Simulation summary

Q: What does DFT-LDA give for AlTa4Ge in No. 97?
A: The density of states within about 0.4 eV of the Fermi level is 0.639 states/eV per atom.

Task: estimate the HISS result for lanthanum copper oxytelluride (LaCuOTe) in No. 129.
Answer: calculated smallest direct gap 2.674 eV
In the lab, it shows a band gap of 2.4 eV (powder, optical measurement).

Q: What does r²SCAN give for Ta3Sb2 in No. 166?
A: The density is 12.34 g/cm³, the mean distance to the nearest neighbour is 2.865 Å, the lattice constant a is 5.831 Å, the lattice constant c is 21.56 Å and the mean distance from the Ta site to its 11 nearest neighbours is 2.932 Å.

Task: estimate the HSE result for niobium monoboride (NbB) in No. 11.
Answer: calculated band gap 0.00 eV
In experiments on NbB (B_f, Cmcm), the band gap is 0 eV (a metal, no gap).

Q: What does Hartree-Fock give for Ga5AlN6 in No. 146?
A: The calculated band gap is 11.21 eV.

Task: estimate the r2SCAN+D3(BJ) result for ZrS2 in R-3m.
Answer: lattice constant a 3.674 Å, lattice constant c 17.88 Å, density 3.702 g/cm³, mean distance to the nearest neighbour 2.563 Å, shortest distance from S to its first shell of neighbours 2.563 Å and longest distance from S to its first shell of neighbours 2.563 Å
In experiments on ZrS2 (hexagonal, P-3m1), the density is 3.82 g/cm³ (theoretical density).

Task: estimate the PBEsol+D3(BJ) result for Cd3Zn2S5 in R3m (remark: doubtful: it includes the strain energy of another functional's geometry).
Answer: formation energy -0.70 eV/atom

Task: estimate the GFN1-xTB (tight binding) result for niobium (Nb) in No. 70 (at 6 GPa).
Answer: lowest optical phonon at the zone centre (negative if imaginary) 45.82 cm⁻¹